First-principles data

PET-MAD-S 1.6 (machine-learned potential) predicts that Mg3 Pb4 S7 (No. 166) (at 1.5 GPa) has a volume of 22.2 Å^3/atom.
r2SCAN gives CaZn (Cmcm) a volume of 26.2 Å^3/atom.
PBEsol predicts that Bi1 Cu1 In2 (No. 160) (at 1.5 GPa) has a volume of 23.3 Å^3/atom.
SCAN gives cubic CsPbBr3 (Pm-3m) (+1% uniaxial strain along [110]) a volume of 41.5 Å^3/atom. As measured, unstrained CsPbBr3 (Pm-3m) has a volume of 40.45 Å³/atom (diffraction).
PBEsol predicts that TaMoCo3Ni3 (Amm2) has a volume of 11.5 Å^3/atom.
r2SCAN predicts that Hf4 Ni2 Pd1 Pt1 Si4 (No. 6) has a volume of 17.2 Å^3/atom.
PBEsol gives B1 Y3 (No. 166) a volume of 25.6 Å^3/atom.
r2SCAN gives BeCdHgSe3 (P3m1) (+1% biaxial strain in the (0001) plane) a volume of 25.4 Å^3/atom.
r²SCAN+D3(BJ) gives WV3S4Te4 (P-6m2) a volume of 21.2 Å^3/atom.
r2SCAN predicts that MgZn7O8 (P3m1) has a volume of 11.9 Å^3/atom.
SevenNet-0 (machine-learned potential) gives BaCaNb2O6 (P4/mmm) a volume of 13.8 Å^3/atom.
TPSS gives wurtzite CdSe a volume of 29.8 Å^3/atom. In the lab, CdSe (P63mc) shows a volume of 28.05 Å³/atom (diffraction).
PBEsol gives LuNbSe4 (C2/c) (+0.5% biaxial strain in the (001) plane) a volume of 23.4 Å^3/atom.
optPBE-vdW gives C4 N5 S3 (No. 2) a volume of 14.2 Å^3/atom. Experiment gives it a volume of 14.26 Å³/atom (293 K, diffraction).
r2SCAN gives MgErIr4 (F-43m) a volume of 17.0 Å^3/atom.
PBEsol gives Mn1 Pd6 Ti1 (No. 123) a volume of 14.4 Å^3/atom.
PET-OMAD-S (machine-learned potential) predicts that Ga3BP4 (P-4m2) (Pmm2 order) has a volume of 17.7 Å^3/atom.
PET-MAD-S 1.6 (machine-learned potential) gives Bi2 Ca1 Cu2 Na2 (No. 166) a volume of 24.9 Å^3/atom.
PBEsol gives Br6 Cl1 Cu3 I2 (No. 12) a volume of 26.1 Å^3/atom.
PBEsol gives Co3 Fe3 Mn1 Ni1 (No. 99) a volume of 11.1 Å^3/atom.
SevenNet-0 (machine-learned potential) predicts that Cu6 Ni1 Zn1 (No. 123) (-0.75% (001) biaxial strain) has a volume of 11.9 Å^3/atom.
HSE06 predicts that Mo4GeC2As (P-6m2) has a volume of 13.1 Å^3/atom.
PBEsol predicts that 4H-Ag (P63/mmc) (+2% uniaxial strain along [11-20]) has a volume of 16.7 Å^3/atom. In experiments on unstrained Ag (P63/mmc), the volume is 18.04 Å³/atom (diffraction).
MACE-MPA-0+D3(BJ) (machine-learned potential) predicts that SiH4 (C2/c) (at 6 GPa) (remark: doubtful: it relaxed to a cell whose proportions differ from the given one's by over 8%) has a volume of 8.8 Å^3/atom.